With HSE06, we obtain for trigonal FeCu₃C₆N₆ (P-31m, no. 162) (remark: doubtful: the run may have ended in a false, metastable or unconverged electronic or spin state) a maximum atom-resolved spin moment of 0.311 μB. Calculations on tetragonal In₂AlSe₄ (I-4, no. 82) with PBEsol yield a formation energy from the elements of -0.5 eV atom⁻¹. With r2SCAN+D4, we obtain for C14H20CuF12N2O2 (P2/c) a maximum atom-resolved spin moment of 0.620 μB. Calculations on tetragonal Ba₂IrO₄ (I4/mmm, no. 139) (-1% isotropic strain within the (001) plane) with PBEsol yield a mean density of states in a window of roughly ±0.2 eV centred on E_F of 0.503 states/eV per atom, a total energy per atom referenced to zero strain of 3.026 meV per atom and an average of the two in-plane principal stresses (tension taken as positive) of -3.318 GPa. Calculations on Sc5Sb4O (Immm) with MACE-MPA-0 (machine-learned potential) yield a softest optical mode frequency at q = 0 (negative if unstable) of -211.4 cm^-1. With HSE06, we obtain for orthorhombic carbon diselenide (Cmce, no. 64) (remark: doubtful: it includes the strain energy of another functional's geometry) a ΔE (vs. Pbcn phase) of -3.61 meV per atom. Calculations on monoclinic HfSn₂S₂Se₄ (Cm, no. 8) (+2.4% axial strain in the [010] direction) with HSE06+D3 yield a longest Sn–X distance (X = first-shell neighbor) of 2.725 angstrom and an average Poisson strain of -0.577 %. With HSE06+D3, we obtain for Sb2Te3 (P-3m1) an average volume per atom of 33 Å^3/atom. Experimentally, Sb2Te3 (R-3m) has a volume of 31.24 Å³/atom (diffraction). With r2SCAN, we obtain for Ta3Si5C8 (P3m1) a ρ_calc of 6.833 g/cm³, an average nearest-neighbor distance ⟨d_NN⟩ of 1.939 angstrom, a lattice parameter along the a axis of 3.183 angstrom, a length of lattice vector c of 21.58 angstrom and a ⟨d_NN⟩ (Ta site, 4-fold coordination) of 2.074 angstrom. Calculations on monoclinic Ti₂Re₂S₇Te (Pm, no. 6) with r2SCAN+D3(BJ) yield a ρ_calc of 5.989 g/cm³, an average nearest-neighbor distance ⟨d_NN⟩ of 2.402 angstrom, a lattice parameter along the a axis of 5.693 angstrom, a unit cell dimension b of 3.170 angstrom, a length of lattice vector c of 12.60 angstrom and a β (conventional cell) of 90.63 degrees. Calculations on cubic SnNi₃S₄ (P-43m, no. 215) with vdW-DF-C09 yield a formation energy from the elements of -0.2 eV atom⁻¹. Calculations on tetragonal Ti₂Mo₂Ru (I4/mmm, no. 139) (-1.2% axial strain in the [100] direction) with mBEEF yield an average volume per atom of 15 Å^3/atom.